Computed values

PET-OMAD-S (machine-learned potential) predicts that ordered In0.2Sc0.8N (#166) has a lowest optical phonon at the zone centre (negative if imaginary) of 99.59 cm⁻¹. GFN1-xTB (tight binding) gives ordered Sn0.5Ge0.25Si0.25 (#115) (pressure: 6 GPa) a lowest optical phonon at the zone centre (negative if imaginary) of -52.41 cm⁻¹. PET-OMat-S (machine-learned potential) gives NZr (#194) (+2.25% isotropic strain within the (10-10) plane) a lowest optical phonon at the zone centre (negative if imaginary) of 145.3 cm⁻¹. PET-OMat-S (machine-learned potential) predicts that Ge3Si2C (P3m1) has a lowest optical phonon at the zone centre (negative if imaginary) of 68.44 cm⁻¹. DFT-PBEsol predicts that InBN2 (Cm) has a lowest optical phonon at the zone centre (negative if imaginary) of 82.96 cm⁻¹. PET-OMat-S+D3(BJ) (machine-learned potential) predicts that N3Sc2Y (#12) has a lowest optical phonon at the zone centre (negative if imaginary) of 145.2 cm⁻¹. GFN1-xTB (tight binding) predicts that ZrSi3C4 (R3m) has a lowest optical phonon at the zone centre (negative if imaginary) of 68.27 cm⁻¹. DFT-r2SCAN predicts that ordered Ga0.5Al0.5N (#26) (-3% uniaxial deformation along [010], cell otherwise fixed) has a lowest optical phonon at the zone centre (negative if imaginary) of 149.8 cm⁻¹, a mean electronic relative permittivity of 4.697 and a long-wavelength refractive index (mean over directions) of 2.167. In experiments on Ga0.5Al0.5N (alloy, P63mc), the electronic permittivity is 4.4 (film, in the basal plane, infrared ellipsometry).